First-principles data

Task: estimate the r²SCAN result for A15 V3Pt.
Answer: volume per atom 13.7 A^3/atom
In experiments on it, the volume is 13.89 Å³/atom (diffraction).